We ran r2SCAN on B substituting for Si at the (211) twin boundary in C11b WSi2 (X_Si substitutional at the GB, distance to GB plane 2.0 Å, one X atom per 0.85 nm²) (remark: not checked against measurements) and found that its segregation energy relative to a substitutional site in bulk WSi2 (negative = favorable segregation) is -0.23 eV.

When the gas-phase reaction Al(CH3)3 + SiH(OSiH3)3 → Al(Si(OSiH3)3)(CH3)2 + CH4 (second reactant: a molecular model of a hydride; surface modeled: silica) is calculated with transition-state theory with Eckart tunneling on PW6B95-D3(BJ)//ωB97X-D3(BJ) (remark: not checked against measurements), the log10 of the high-pressure-limit rate constant (cm³ molecule⁻¹ s⁻¹) at 100 °C is -33.0, the log10 of the high-pressure-limit rate constant (cm³ molecule⁻¹ s⁻¹) at 200 °C is -29.2, the log10 of the high-pressure-limit rate constant (cm³ molecule⁻¹ s⁻¹) at 300 °C is -26.7 and the log10 of the high-pressure-limit rate constant (cm³ molecule⁻¹ s⁻¹) at 400 °C is -24.8.

We ran LAK ΔSCF on r²SCAN geometries on an O atom (neighbours Ga at 1.85 Å (which has 4 O), Ga at 1.87 Å (4 O), Zn at 2.14 Å (3 O), Zn at 2.31 Å (4 O); 2.53 Å from the defect) at an O vacancy (charge 0; the missing O was bonded to 1 Ga and 3 Zn; nearest metals Zn at 1.4 Å, Ga at 1.6 Å, Zn at 2.0 Å, Zn at 2.0 Å and Ga at 3.1 Å) in amorphous oxide with a metal composition of In:Ga:Zn = 1:3:2 (remark: not checked against measurements; a learned potential made the glass) and found that its O 1s core-level binding energy shift relative to the O average in the defect-free film is 0.48 eV.

We ran PBEsol on r²SCAN+rVV10 geometries on a free-standing (111) slab of monoclinic (P21/c) Hf0.5Zr0.5O2 with 5 cation layers (alternating Hf/Zr layers, coverage of 3 H2O per 49 Å² surface cell on each side) (remark: the same calculation in r2SCAN+rVV10 missed its lab check) and found that its surface energy per unit area (mean of both faces, relative to the crystal and free H2O at 0 K) is -0.03 J/m^2 and its E_ads per H2O on the clean slab (negative if exothermic) is -1.390 eV.

We ran DD-PBE0 on Si self-diffusion along the Σ9 (221)[1-10] symmetric tilt grain boundary in diamond-cubic Si (in the 0 charge state) (remark: not checked against measurements) and found that its Si self-interstitial formation energy is 2.71 eV.

When the reaction N-SiH3* + NH2 → N-SiH2* + NH3 (hydrogen abstraction by a radical; following N-H* + SiH3(NiPr2) → N-SiH3* + HNiPr2; the grafted Si is bonded to one NH of the surface) on β-Si3N4(0001) slab with 6.0 NH2 and 6.0 NH surface sites per nm² (slab area 1.50 nm² per cell) is calculated with rev-vdW-DF2//r²SCAN+rVV10 (remark: not checked against measurements), the net energy change from isolated reactants to isolated products is -1.03 eV, the energy of the adsorbed products relative to the separated reactants, prior to desorption is -1.22 eV and the ΔE for desorption of the volatile product is 0.19 eV.

We ran HSE06 on substitutional Al_Si in the a-SiO2-based stack between W(110) electrodes, O excess 1.8 nm⁻² (site in the amorphous SiO2 film with 4 O bonds, 9.5 Å from the electrode's outermost plane at interface 1, 8.8×10¹³ cm⁻²) (remark: one site in one model) and found that its stable charge state for EF at the electrode Fermi level is -1 e, its Bader electrons gained by the electrode from the defect is -0.42, its minimum bond length at the Al atom (Al–O bond) is 1.72 angstrom and its Bader charge of the Al atom is 2.58 e.

When substitutional Cl at the O site in a-InGaZnO with In:Ga:Zn = 5:1:6 (at an O site with original bond lengths of 1.90 and 1.93 Å (Zn–O) and 2.09 Å (In–O)) is calculated with HSE06 (remark: a learned potential made the glass; not checked against measurements; one site in one model; includes a lasting rearrangement of the glass), the incorporation energy of ½Cl2 into the O vacancy (initial charge 0, final charge +1, Fermi energy at the CBM, negative if exothermic) is -2.14 eV and the incorporation energy of ½Cl2 into the O vacancy (initial charge +2, final charge +1, Fermi energy at the CBM, negative if exothermic) is -1.81 eV.

When the Σ21 (111) twist grain boundary in fcc Au is calculated with r²SCAN + Landauer transport (remark: this method missed its lab check), the resistance–area product (RA) is 0.131 fΩ m², the average probability of electron reflection is 9.95 % and the Landauer G/A is 0.7606 ×10¹⁵ S/m².

We ran transition-state theory on RPBE//r²SCAN+rVV10 on the reaction BH3(g) → BH2* + H* (dissociative adsorption; BH2 goes to the As atom and H to the Si atom) at the two atoms of one dimer (bare Si and bare As) on adsorbate-free Si(001)-(2×1) (periodic surface cell, 2.36 nm²) (remark: r2SCAN+rVV10 missed its lab check on barriers; a barrierless path may exist; a higher saddle may lie on the way; the adsorbed state is at another site; the saddle may be that of another motion) and found that its log10(k/s⁻¹) from the adsorbed state at 400 °C is 4.6, its log10(k/s⁻¹) from the adsorbed state at 600 °C is 6.5, its log10(k/s⁻¹) from the adsorbed state at 800 °C is 7.8 and its log10(k/s⁻¹) from the adsorbed state at 1000 °C is 8.6.

We ran r2SCAN on Li2AgIn (F-43m) and found that its unit-cell parameter a is 6.5448 angstrom. Measurements on it find a = 6.572 Å (diffraction).

When CH2CHCHCH2(ads) on Ir(111) is calculated with RPBE//rev-vdW-DF2 (remark: the same calculation in rev-vdW-DF2 missed its lab check on binding energies), the harmonic ΔG_ads at 200 °C, 10 Pa is 0.42 eV, the harmonic ΔG_ads at 300 °C, 10 Pa is 0.72 eV and the harmonic ΔG_ads at 400 °C, 10 Pa is 1.01 eV.

When SrMg2Pd (Cmcm) (r²SCAN geometry, a < c < b setting) is calculated with HSE06 + Boltzmann transport with a constant mean free path (remark: not checked against measurements), the transverse Lorentz-force magnetoresistance Δρ/ρ (mean over three axes, B × MFP = 100 T nm) is 3.6 %, the transverse Lorentz-force magnetoresistance Δρ/ρ (mean over three axes, B × MFP = 1000 T nm) is 71 %, the orbital Δρ∥/ρ0 averaged over three axes at Bℓ = 100 T·nm is 1.3 % and the orbital Δρ∥/ρ0 averaged over three axes at Bℓ = 1000 T·nm is 21 %.

We ran r²SCAN + spin-orbit coupling on Ru7B3 (P63mc) (r2SCAN structure) and found that its G/A (ballistic) across (0001) is 0.535 ×10¹⁵ S/m², its G/A (ballistic) across (10-10) is 0.440 ×10¹⁵ S/m², its G/A (ballistic) across (11-20) is 0.441 ×10¹⁵ S/m² and its G/A (ballistic) across (10-11) is 0.526 ×10¹⁵ S/m².

We ran r²SCAN+rVV10 on a slab model of the orthorhombic Pca21 ZrO2 (001) surface (free-standing, 3 cation layers) (polar axis along c, 1×2 supercell, 1 O²⁻ transferred from the negative to the positive surface per 53 Å²) (remark: not checked against measurements; it may have no barrier to the lower form; only metastable; the k-mesh can miss a band edge) and found that its EA (bulk band edge, positive polar face) is 3.94 eV and its electron affinity E_vac − EC (bulk EC, surface with negative bound polarization charge) is 3.25 eV.

We ran PBEsol at r²SCAN's lattice on an O–H defect pair (O_i–H_i) in monoclinic HfO2 (charge +1, at a 3-fold site of O, C1 symmetry, local vibrational mode: the 2nd highest of 4, a bend or wag of H across its bond to O) and found that its harmonic vibrational frequency is 892 cm-1.

When Sc/Ta co-substituted ZrO2 (monoclinic, P21/c) with cation fractions of 6.25% and 6.25%, respectively (zero pressure, one Zr28Sc2Ta2O64 SQS) is calculated with r²SCAN+rVV10, the density is 6.024 g cm⁻³ and the effective polar-mode frequency is 348 cm-1.

When CH3NH2* → CH3NH* + H* on Ni/Si-terminated NiSi(111) is calculated with RPBE//rev-vdW-DF2 (remark: not checked against measurements), the reaction energy with each species adsorbed separately is -0.40 eV.

We ran HSE06 on interstitial F in non-crystalline Ga-Zn oxide of metal ratio Ga:Zn = 1:2 (site occupied as fluoride at defect charge -1, Zn cations 1.98, 2.09 and 2.13 Å from F, electron chemical potential at the CBM, ½F2 reference state) (remark: a learned potential made the glass; not checked against measurements; one site in one model; includes a lasting rearrangement of the glass) and found that its formation energy of the defect in the -1 charge state is -3.57 eV.

We ran optB88-vdW//rev-vdW-DF2 on the reaction CH2CH* → CH2C* + H* on Al/Rh-terminated RhAl(110) (remark: not checked against measurements) and found that its reaction energy with each species adsorbed separately is 0.12 eV.

We ran r²SCAN ΔSCF on r²SCAN+rVV10 geometries on a surface Co atom (bonded to 2 H and 9 Co; 0.1 Å above the adsorbate-free surface's top heavy atom; one of 2 alike) beside reacted H2 (split into 2 × H (on Co)) on bare Co(0001) surface (adsorbate coverage of 1.19 per nm²) (remark: its calibration, in a metal, may not carry over; other products may be lower; about the mean of a spin-split line) and found that its binding energy of the Co 2p3/2 photoemission line (zero at the Fermi level, calibrated using one measured line) is 778.32 eV.

We ran ωB97X-D3(BJ) on gaseous Sn(tBu)(NMe2)3⁻ (doublet, anion of: (tert-butyl)tris(dimethylamido)tin) and found that its largest N–Sn–N bond angle is 156 °.

We ran HSE06 on defect complex of N_O and F near the interface of amorphous Al2O3 on amorphous InGaZnO4 (depth in a-InGaZnO4 = 6.5 Å, relative to interface 1) (remark: one site in one model; includes a wider rearrangement of the stack; not checked against measurements) and found that its binding energy of F relative to a free F atom (positive if bound), charge state +2 before and after binding is 2.43 eV and its binding energy of F relative to a free F atom (positive if bound), charge state 0 before and after binding is 3.95 eV.

We ran rev-vdW-DF2//r²SCAN+rVV10 on the reaction O(g) → O(surface) on Si0.5Ge0.5(100) with 0.8 O atoms per nm² adsorbed onto its 2×1 phase of doubly Cl-occupied dimers (one Cl on each atom) (1.23 nm^2 surface supercell) (remark: r2SCAN+rVV10 missed its lab check on metals; a rebuilt layer, which a real surface needn't reach; one random arrangement of the alloy) and found that its mean ΔE_rxn from zero up to this coverage is -6.59 eV.

We ran ωB97M-V/C-PCM//B3LYP-D4 on the aqueous-phase reaction Ge(GeH3)(SiH3)(OH)-GeH3 + OH⁻ (Ge–Ge cleavage, SiGe cluster model) (3 extra explicit H2O, [etchant] = 1 M, associative pathway) (remark: this method missed its lab check) and found that its relative Gibbs energy of the post-reaction complex (25 °C, separated reactants as zero) is 19.0 kJ mol⁻¹.

We ran DD-PBE0 on one Cl atom replacing one O atom in amorphous In-Zn oxide (In:Zn atomic ratio 5:1) (Fermi energy set to the CBM, with respect to ½Cl2 and ½O2) (remark: a learned potential made the glass; not checked against measurements; some sites trap no further electrons) and found that its standard deviation of the formation energy over sites, charge state +1 is 0.25 eV.

We ran PBE0-D3(BJ)/SMD//B3LYP-D4 with no outer waters on the aqueous conversion of [Sn(C3H4N2)(OH)(H2O)2]⁺ (distorted seesaw, singlet, ligand bound by 1 ring N, protonated at ring N) to [Sn(C3H4N2)(OH)(H2O)]⁺ (trigonal pyramidal, singlet, ligand bound by 1 ring N, protonated at ring N) (balanced by liquid water; ligand, in any protonation state: pyrazole) (remark: not checked against measurements) and found that its standard ΔG at 25 °C is -5.1 kJ mol⁻¹.

We ran r²SCAN+rVV10 on single aluminum atom on free-standing graphene with a C monovacancy under a 6% biaxial tensile strain (in its adsorbed configuration) (remark: this method missed its lab check) and found that its distance from the sheet's mid-plane is 0.01 angstrom.

When Al on Ge's site in alpha-quartz GeO2 (P3121) (charge -1) is calculated with r2SCAN (remark: such values missed their lab check), the initial-state contribution to the O 1s XPS binding-energy shift from the pristine crystal, averaged over 2 atoms 1.7 Å from the defect centre is -1.86 eV, the initial-state contribution to the O 1s XPS binding-energy shift from the pristine crystal, averaged over 2 atoms 1.8 Å from the defect centre is -1.88 eV, the initial-state contribution to the Ge 2p XPS binding-energy shift from the pristine crystal, averaged over 4 atoms 3.1 Å from the defect centre is -0.96 eV, the O 1s BE(defective) − BE(pristine), initial state only, 2-atom mean for the lower-valued of 2 kinds of site at 3.4 Å from the defect centre is -0.75 eV, the initial-state ΔEB(O 1s) w.r.t. perfect crystal (avg. of 2 atoms at r = 3.4 Å from defect center, higher-valued of 2 site types at this r) is -0.57 eV and the initial-state contribution to the O 1s XPS binding-energy shift from the pristine crystal, averaged over 2 atoms 3.7 Å from the defect centre is -0.69 eV.

When gaseous Fe(dmbd)(CO)2 (name: dicarbonyl(2,3-dimethylbutadiene)iron) is calculated with ωB97M-V//ωB97X-D3(BJ) (remark: a ground state's spin is unsure), the relative electronic energy of the singlet (triplet = 0) is 0.09 eV.

We ran rev-vdW-DF2 on a bilayer of WSSe (Se-W-S from the bottom) on WSe2 in AbA BcB stacking (sites lettered from the bottom, anions in capitals, strained to a common lattice) (remark: not checked against measurements) and found that its electrostatic potential of the top vacuum region relative to the bottom one is -758.6 mV, its interlayer shear mode frequency in the rigid-layer approximation is 15.1 cm-1 and its interlayer breathing frequency ωLB in the rigid-layer model is 26.1 cm-1.

We ran PBEsol ΔSCF on r²SCAN+rVV10 geometries on a surface Mo atom (bonded to 2 H and 10 Mo, and to Se of the adsorbate; 0.1 Å above the adsorbate-free surface's top heavy atom) beside reacted H2Se (split into Se (on Mo) and 2 × H (on Mo)) on bare Mo(110) surface (adsorbate coverage of 0.89 per nm²) (remark: its lab check passed, but had no case like this; other products may be lower) and found that its binding energy of the Mo 3d5/2 photoemission line (zero at the Fermi level, calibrated using one measured line) is 227.95 eV and its ΔBE(Mo 3d5/2) vs. the substrate peak is 0.05 eV.